Simulation summary

MgRb2IBr3 (Immm), at 1.5 GPa by DFT-PBEsol => onset of strong absorption (10 per μm) 4.915 eV, reflectance at 589 nm 10.23 %, refractive index at 589 nm 1.941, extinction coefficient at 589 nm 0.000, refractive index at 193 nm 2.601, extinction coefficient at 193 nm 1.014
SbAlO3 (Cm), on the lattice of SbGaO3 by DSH => onset of strong absorption (10 per μm) 5.333 eV, reflectance at 589 nm 10.85 %, refractive index at 589 nm 1.982, extinction coefficient at 589 nm 0.000, refractive index at 193 nm 2.414, extinction coefficient at 193 nm 0.775
CuSiBiS (R3m) by DFT-r2SCAN => onset of strong absorption (10 per μm) 1.621 eV, reflectance at 589 nm 38.83 %, refractive index at 589 nm 3.933, extinction coefficient at 589 nm 1.175, refractive index at 193 nm 1.835, extinction coefficient at 193 nm 2.064
PbS (lead sulfide) (Cmcm), at 6 GPa by mBJ => onset of strong absorption (10 per μm) 2.181 eV, reflectance at 589 nm 40.30 %, refractive index at 589 nm 4.449, refractive index at 193 nm 1.272, extinction coefficient at 193 nm 2.149 [measured: PbS (Fm-3m) at ambient pressure: refractive index = 4.3 (at 632 nm, 298 K)]
BiSF (P3m1) by mBJ => onset of strong absorption (10 per μm) 3.296 eV, reflectance at 589 nm 22.27 %, refractive index at 589 nm 2.787, extinction coefficient at 589 nm 0.003, refractive index at 193 nm 2.089, extinction coefficient at 193 nm 2.442
Mg5Se4Te (I4/mmm) by DFT-HSE06 => onset of strong absorption (10 per μm) 3.989 eV, reflectance at 589 nm 20.11 %, refractive index at 589 nm 2.626, extinction coefficient at 589 nm 0.000, refractive index at 193 nm 2.126, extinction coefficient at 193 nm 2.202
LuInCu2Te4 (P2/m) by DFT-r2SCAN => onset of strong absorption (10 per μm) 1.609 eV, reflectance at 589 nm 37.74 %, refractive index at 589 nm 3.754, extinction coefficient at 589 nm 1.232, refractive index at 193 nm 1.430, extinction coefficient at 193 nm 2.182
BiOF (P3m1) by HSE06+D3 (remark: doubtful: it relaxed to a cell whose proportions differ from the given one's by over 8%) => onset of strong absorption (10 per μm) 3.973 eV, reflectance at 589 nm 11.76 %, refractive index at 589 nm 2.044, extinction coefficient at 589 nm 0.000, refractive index at 193 nm 2.837, extinction coefficient at 193 nm 0.868 [measured: BiOF (zavaritskite, P4/nmm): refractive index = 2.213 (at 589 nm)]
SO2 (Aea2) by TASK => onset of strong absorption (10 per μm) 4.289 eV, reflectance at 589 nm 4.957 %, refractive index at 589 nm 1.573, extinction coefficient at 589 nm 0.000, refractive index at 193 nm 0.653, extinction coefficient at 193 nm 1.190 [measured: SO2 (Aea2): refractive index = 1.48 (film, at 670 nm, 85 K, two-angle laser interferometry)]
YbFCl (P4/nmm) by TASK => onset of strong absorption (10 per μm) 9.360 eV, reflectance at 589 nm 6.254 %, refractive index at 589 nm 1.667, extinction coefficient at 589 nm 0.000, refractive index at 193 nm 1.820, extinction coefficient at 193 nm 0.000
BaBi2PdO5 (barium bismuth palladium oxide) (P4/mbm) by mTASK => onset of strong absorption (10 per μm) 2.235 eV, reflectance at 589 nm 26.98 %, refractive index at 589 nm 3.140, extinction coefficient at 589 nm 0.245, refractive index at 193 nm 2.090, extinction coefficient at 193 nm 1.593
Ba2BiTaO6 (barium bismuth tantalum oxide) (C2/m), +1.5% uniaxial strain along [001] by DFT-PBEsol => onset of strong absorption (10 per μm) 3.219 eV, reflectance at 589 nm 20.11 %, refractive index at 589 nm 2.626, extinction coefficient at 589 nm 0.001, refractive index at 193 nm 1.776, extinction coefficient at 193 nm 1.346
Rb2InBiCl6 (rubidium indium bismuth chloride) (Fm-3m) by GW (G0W0@r2SCAN) => onset of strong absorption (10 per μm) 3.016 eV, reflectance at 589 nm 13.84 %, refractive index at 589 nm 2.184, extinction coefficient at 589 nm 0.000, refractive index at 193 nm 1.770, extinction coefficient at 193 nm 0.502
Al4InBP6 (Cm) by rMS-RPBEl => onset of strong absorption (10 per μm) 3.236 eV, reflectance at 589 nm 28.05 %, refractive index at 589 nm 3.251, extinction coefficient at 589 nm 0.041, refractive index at 193 nm 1.536, extinction coefficient at 193 nm 2.869
Ag3Zn2F7 (I4/mmm), at 16 GPa by DFT-HSE06 => onset of strong absorption (10 per μm) 6.125 eV, reflectance at 589 nm 5.793 %, refractive index at 589 nm 1.634, extinction coefficient at 589 nm 0.000, refractive index at 193 nm 1.867, extinction coefficient at 193 nm 0.245
HfSeTe (I212121) by DFT-HSE06 => onset of strong absorption (10 per μm) 2.609 eV, reflectance at 589 nm 21.62 %, refractive index at 589 nm 2.738, extinction coefficient at 589 nm 0.001, refractive index at 193 nm 1.922, extinction coefficient at 193 nm 1.379
chalcopyrite-type SnZnP2, -2% biaxial strain in the (001) plane by DFT-r2SCAN => onset of strong absorption (10 per μm) 2.165 eV, reflectance at 589 nm 36.70 %, refractive index at 589 nm 4.040, extinction coefficient at 589 nm 0.354, refractive index at 193 nm 1.404, extinction coefficient at 193 nm 2.572
Rb2NaCoH6 (P-3m1), +3.6% shear strain between [0001] and [1-100] by DFT-PBEsol => onset of strong absorption (10 per μm) 3.803 eV, reflectance at 589 nm 11.01 %, refractive index at 589 nm 1.992, extinction coefficient at 589 nm 0.051, refractive index at 193 nm 1.323, extinction coefficient at 193 nm 0.633
cubic Mg2Ge, +1% uniaxial strain along [001] by mTASK => onset of strong absorption (10 per μm) 3.185 eV, reflectance at 589 nm 29.00 %, refractive index at 589 nm 3.334, extinction coefficient at 589 nm 0.000, refractive index at 193 nm 0.976, extinction coefficient at 193 nm 2.576 [measured: unstrained Mg2Ge (Fm-3m): refractive index = 3.9 (at 550 nm, approximate value)]
AlTlPo2 (I4/mcm), +4.5% biaxial strain in the (001) plane by DFT-r2SCAN => onset of strong absorption (10 per μm) 1.738 eV, reflectance at 589 nm 37.56 %, refractive index at 589 nm 4.026, extinction coefficient at 589 nm 0.727, refractive index at 193 nm 1.179, extinction coefficient at 193 nm 2.168
TlCs2PO4 (Imm2) by DFT-r2SCAN => onset of strong absorption (10 per μm) 4.269 eV, reflectance at 589 nm 8.892 %, refractive index at 589 nm 1.850, extinction coefficient at 589 nm 0.000, refractive index at 193 nm 1.534, extinction coefficient at 193 nm 0.941
Hf2ZrSiSe8 (P-42m) by mBJ => onset of strong absorption (10 per μm) 1.794 eV, reflectance at 589 nm 38.80 %, refractive index at 589 nm 3.913, extinction coefficient at 589 nm 1.199, refractive index at 193 nm 1.620, extinction coefficient at 193 nm 2.014
Mg3Nb2O8 (magnesium niobium oxide) (C2/m), -3% uniaxial strain along [100] by DFT-r2SCAN => onset of strong absorption (10 per μm) 5.257 eV, reflectance at 589 nm 11.43 %, refractive index at 589 nm 2.022, extinction coefficient at 589 nm 0.000, refractive index at 193 nm 2.365, extinction coefficient at 193 nm 1.059
LuCd2SbO6 (C2/m), on the lattice of Ca2LuSbO6 by PBE0 => onset of strong absorption (10 per μm) 4.734 eV, reflectance at 589 nm 10.58 %, refractive index at 589 nm 1.964, extinction coefficient at 589 nm 0.000, refractive index at 193 nm 2.237, extinction coefficient at 193 nm 0.377
BaAgPO4 (P-421m) by OFR2 => onset of strong absorption (10 per μm) 4.812 eV, reflectance at 589 nm 8.829 %, refractive index at 589 nm 1.845, extinction coefficient at 589 nm 0.000, refractive index at 193 nm 2.018, extinction coefficient at 193 nm 0.647
Kr (Fm-3m) by DFT-r2SCAN => onset of strong absorption (10 per μm) 8.687 eV, reflectance at 589 nm 2.524 %, refractive index at 589 nm 1.378, extinction coefficient at 589 nm 0.000, refractive index at 193 nm 1.474, extinction coefficient at 193 nm 0.000 [measured: Kr (solid, Fm-3m): refractive index = 1.367 (at 589 nm, 67 K)]
LaCuO2 (lanthanum copper oxide) (P63/mmc) by DD-RSH-CAM => onset of strong absorption (10 per μm) 4.959 eV, reflectance at 589 nm 10.90 %, refractive index at 589 nm 1.986, extinction coefficient at 589 nm 0.000, refractive index at 193 nm 1.826, extinction coefficient at 193 nm 0.673
HgCN2 (P21/c) by optPBE-vdW => onset of strong absorption (10 per μm) 2.865 eV, reflectance at 589 nm 19.20 %, refractive index at 589 nm 2.559, extinction coefficient at 589 nm 0.046, refractive index at 193 nm 2.069, extinction coefficient at 193 nm 1.225
CdPb4S3Se2 (I4/mmm) by DFT-r2SCAN => onset of strong absorption (10 per μm) 1.879 eV, reflectance at 589 nm 42.12 %, refractive index at 589 nm 4.558, extinction coefficient at 589 nm 0.782, refractive index at 193 nm 1.042, extinction coefficient at 193 nm 1.665
cubic TiPbO3 (Pm-3m) by DFT-r2SCAN => onset of strong absorption (10 per μm) 3.070 eV, reflectance at 589 nm 24.80 %, refractive index at 589 nm 2.984, extinction coefficient at 589 nm 0.002, refractive index at 193 nm 2.236, extinction coefficient at 193 nm 1.620 [measured: TiPbO3 (P4mm): refractive index = 2.668 (ceramic, at 633 nm, 300 K, ellipsometry)]
Mg2Ta2O7 (magnesium tantalum oxide) (C2/m), -1.5% uniaxial strain along [100] by mBJ => onset of strong absorption (10 per μm) 5.839 eV, reflectance at 589 nm 7.830 %, refractive index at 589 nm 1.777, extinction coefficient at 589 nm 0.000, refractive index at 193 nm 2.192, extinction coefficient at 193 nm 0.546
GaSbO4 (P2/c) by SCAN+rVV10 => onset of strong absorption (10 per μm) 4.323 eV, reflectance at 589 nm 12.81 %, refractive index at 589 nm 2.115, extinction coefficient at 589 nm 0.005, refractive index at 193 nm 2.131, extinction coefficient at 193 nm 0.477